Simulation summary

## NiSb2O6 [No. 162], using the NiAs2O6 cell parameters
HSE03 results
calculated band gap: 3.61 eV
observed: NiSb2O6 (tetragonal trirutile, P42/mnm): band gap 3.2 eV (powder, nanostructure, UV-vis absorption)

## beta-quartz SiO2, -1.2% (0001) biaxial strain
HSE06@PBE results
calculated band gap: 7.47 eV
observed: unstrained SiO2 (phase not stated): band gap 9.0 eV (indirect)

## Zn3SO2 [No. 36]
HSE06@PBE results
calculated band gap: 2.84 eV

## Nb4S6SeTe [P3m1]
r2SCAN+rVV10 results
calculated band gap: 0.00 eV

## ZrSiO4 [F-43m], -1% biaxial strain in the (110) plane
B3LYP results
calculated band gap: 6.65 eV
observed: unstrained ZrSiO4 (phase not stated): band gap 6.5 eV

## SnO2 [No. 137]
PBEsol results
calculated band gap: 0.89 eV
observed: SnO2 (phase not stated): band gap 3.5 eV (approximate value, undoped n-type)

## BiCoS3 [No. 99]
LDA results
calculated band gap: 0.00 eV

## CdSnO3 [No. 155]
PBE0@PBE results
calculated band gap: 2.63 eV
observed: CdSnO3 (Pnma): optical gap 3.0 eV (at an unstated temperature)

## Bi3AlO6 [No. 146]
PBE results
calculated band gap: 2.36 eV

## In4Ga3As3Sb4 [No. 8], pressure: 4.5 GPa
LDA results
calculated band gap: 0.00 eV

## Al3N2Sb [No. 156]
HSEsol results
calculated band gap: 0.00 eV

## Cs2Au2Br5Cl [Fmm2], +1.5% biaxial strain in the (001) plane
HSE06@PBE results
calculated band gap: 1.46 eV

## Ge2HfSiN4O2 [P1], +2% uniaxial strain along [010]
PBE results
calculated band gap: 2.73 eV

## MgCdZn3S5 [No. 160]
PBE results
calculated band gap: 1.59 eV

## A-type La2O3, [1-100], [11-20] shear strain component = +4.5%
GW (G₀W₀@PBE) results
calculated band gap: 5.33 eV
observed: unstrained La2O3 (P-3m1): band gap 5.4 eV

## WMo2VTe8 [No. 6], +1.2% (001) biaxial strain
r2SCAN+rVV10 results
calculated band gap: 0.00 eV

## BaBeS4 [No. 14]
HSE06@PBE results
calculated band gap: 1.65 eV

## TaNbO4 [Pmmm], -0.5% uniaxial strain along [010]
rVV10 results
calculated band gap: 0.00 eV

## SnGeSe4 [No. 164], [0001], [1-100] shear strain component = +3%
r2SCAN+rVV10 results
calculated band gap: 0.00 eV

## TlInS2-III [P63/mmc]
PBEsol results
remark: doubtful: the gap is so narrow that the bands may be crossed or inverted
calculated band gap: 0.13 eV
observed: TlInS2 (monoclinic layered, C2/c): band gap 2.23 eV (300 K, optical measurements)

## ScCd3C [Pm-3m]
PBEsol results
calculated band gap: 0.00 eV

## ZnHgSSe [R3m]
HSE06@PBE results
calculated band gap: 1.22 eV

## orthorhombic FeS2, +1% (001) biaxial strain
LDA results
calculated band gap: 0.77 eV

## InGaAl2P4 [No. 156]
GW (G₀W₀@PBE) results
calculated band gap: 1.93 eV